Calculated properties

Within r2SCAN+rVV10, Cs2MnS2 (space group Ibam) is found to have a B_0 of 26 GPa.
AlHf3N2 (space group P6_3/mmc) was studied in r2SCAN, where its B_0 equals 193 GPa.
alpha-molybdenum diboride (space group P6/mmm) was studied in r2SCAN, where its B_0 equals 314 GPa. In the lab, MoB2 (P6/mmm) shows a bulk modulus of 317 GPa (powder, synchrotron XRD in a diamond anvil cell to 32.1 GPa).
Within r2SCAN, Ho2HgO4 (space group C2/m) is found to have a B_0 of 129 GPa.
Within r2SCAN, Sr4Pd5PtP6 (space group Immm) is found to have a B_0 of 102 GPa.
Nb3V3Rh2 (space group R32) was studied in r2SCAN, where its B_0 equals 220 GPa.
U2Ni2In (space group P4/mbm) was studied in r2SCAN, where its B_0 equals 103 GPa.
MnMo2Se4S2 (space group Cc) was studied in r2SCAN+rVV10, where its B_0 equals 46 GPa.
ordered Mg0.5Zn0.5Rh (space group P4/mmm) was studied in r2SCAN, where its B_0 equals 159 GPa.
Within r2SCAN, Nb5S4 (space group I4/m) is found to have a B_0 of 143 GPa.
Within r2SCAN, Sr2CaMg (space group I4/mmm) is found to have a B_0 of 16 GPa.
Within r2SCAN, Mg2RhGe (space group P6_3/mmc) is found to have a B_0 of 96 GPa.